DFT results

[GGA-PBEsol] CsCl-type InRh: magnetic moment = 0.00 μB/atom
[r²SCAN] Fe23B6 (#65): magnetic moment = 1.96 μB/atom
[r²SCAN] Al7Ga3Co2Zr2 (#25): bulk modulus = 121 GPa
[r2SCANh] CrGa16Ca7Se16S16 (#3): volume = 23.9 Å³/atom
[r²SCAN] MoW12Ta3N24 (#8): formation energy = -0.73 eV/atom
[HSE] perovskite GaGdO3: volume = 11.2 Å³/atom
[r2SCAN+rVV10] Li4Ca3Si2N6 (C2/m): bulk modulus = 105 GPa
[r²SCAN] AcGaN2 (P4/nmm): energy above competing phases = 136 meV/atom
[r2SCAN+rVV10] LaLi6Sb2As (#160): bulk modulus = 44 GPa
[r2SCAN+rVV10] Tl2CS3 (#15), (110) surface plane: surface energy = 0.26 J/m2
[r2SCAN+rVV10] PdNbAs8 (#163), neutral vacant Nb site (VNb), Nb-rich: formation energy = 2.46 eV
[r2SCAN+U+rVV10] MnBi10Te7 (#164): bulk modulus = 37 GPa
[r2SCAN+D4] ScCl2 (P63/mmc): bulk modulus = 28 GPa
[r2SCAN+rVV10] VAgRb2Se4 (#70), (012) surface plane: surface energy = 0.28 J/m2
[r²SCAN] KAcO2 (R-3m): calculated least direct gap = 4.10 eV
[HSE] AlGa3In8As12 (#82): calculated least direct gap = 0.73 eV, calculated band gap with spin-orbit coupling = 0.61 eV
[r²SCAN] Al3OsHf2 (#194): density = 10.43 g/cm³, energy above competing phases = -49 meV/atom, cohesive energy = 5.91 eV/atom, states at Fermi level = 0.58 per eV per atom
[r²SCAN] Zn3CuMg2 (#194), (11-23) surface plane: surface energy = 1.24 J/m2
[HSE06+D3] Cd4HgTe5 (#160): calculated least direct gap = 1.13 eV, calculated band gap with spin-orbit coupling = 0.82 eV, density = 6.38 g/cm³, energy above competing phases = 2 meV/atom [expt.: Cd4HgTe5 (alloy, F-43m): band gap 1.05 eV (300 K, optical transmission)]
[r²SCAN] AlCoY2 (#62): volume = 22.9 Å³/atom
[r²SCAN] Pt21Ru3Y8 (#225) (remark: the magnetic order is undecided): largest atomic moment = 0.40 μB, magnetisation = 0.03 T, size of the spin polarisation at Fermi level = 5 %, lead of parallel spins over the best other order = 0.0 meV per magnetic atom
[r²SCAN] WCa3O6 (#148): density = 4.79 g/cm³, energy above competing phases = -54 meV/atom, cohesive energy = 6.19 eV/atom
[r²SCAN] MnPt12Sn3 (P4/mmm), neutral Sn vacancy, Sn-rich: formation energy = 2.52 eV
[r²SCAN] CoNi3La8O16 (#12) (remark: the magnetic order is undecided): largest atomic moment = 2.37 μB, magnetisation = 0.03 T, lead of parallel spins over the best other order = -172 meV per magnetic atom